Computed values

We ran GGA-PBEsol on HfSn$_2$O$_6$ [P$\bar{3}$m1] and found that its density is 8.690 g/cm³, its mean distance to the nearest neighbour is 2.176 Å, its lattice constant a is 3.528 Å, its lattice constant c is 9.075 Å and its mean distance from the Sn site to its 8 nearest neighbours is 2.203 Å.
When ZnTe [P6$_3$/mmc] (at a pressure of 1 GPa) is calculated with GGA-PBEsol, the density of states within about 0.2 eV of the Fermi level is 0.274 states/eV per atom and the mean Fermi velocity is 5.861 10⁵ m/s.
We ran GGA-PBEsol on InCuO [Cmme] and found that its density of states within about 0.4 eV of the Fermi level is 0.148 states/eV per atom.
We ran PW91 on Sn$_3$PtS$_7$Se [R3m] (+0.5% [0001] uniaxial strain) and found that its hole mass (harmonic mean over directions) is 0.923 m_e.
When TiSi [Cmmm] is calculated with optB88-vdW, the volume is 14.9 Å³ per atom.
Measurements on Na (Im-3m) at ambient pressure find a volume of 39.49 Å³/atom (293 K, diffraction). When body-centered cubic Na (at a pressure of 6 GPa) is calculated with PW91, the volume is 25.2 Å³ per atom.
As measured, ZrGeO4 (I41/a) has a volume of 10.41 Å³/atom (diffraction). We ran rigid-ion Morse (force field) on ZrGeO4 [I41/a] and found that its volume is 10.5 Å³ per atom.
When rock-salt VC [Fm-3m] is calculated with optB86b-vdW, the density of states within about 0.2 eV of the Fermi level is 0.566 states/eV per atom and the mean Fermi velocity is 4.646 10⁵ m/s.
When La$_2$PbHfO$_6$ [R$\bar{3}$] is calculated with r2SCAN+rVV10, the hole mass (harmonic mean over directions) is 0.897 m_e.
Measurements on unstrained CdTe (F-43m) find a band gap of 1.45 eV (298 K). We ran B3LYP on zincblende CdTe (under biaxial strain of +1% in the (110) plane, other dimensions fixed) and found that its calculated band gap is 1.78 eV.
We ran PET-MAD-S 1.6 (machine-learned potential) on ordered ZnSn$_{0.5}$Si$_{0.5}$O$_3$ [R3] (under biaxial strain of +2.4% in the (0001) plane, other dimensions fixed) and found that its energy relative to the unstrained cell is 17.41 meV/atom and its mean in-plane stress, positive in tension is 10.81 GPa.
We ran bond-order (force field) on Cd$_3$Se$_2$Te [P6$_3$mc] and found that its volume is 29.6 Å³ per atom.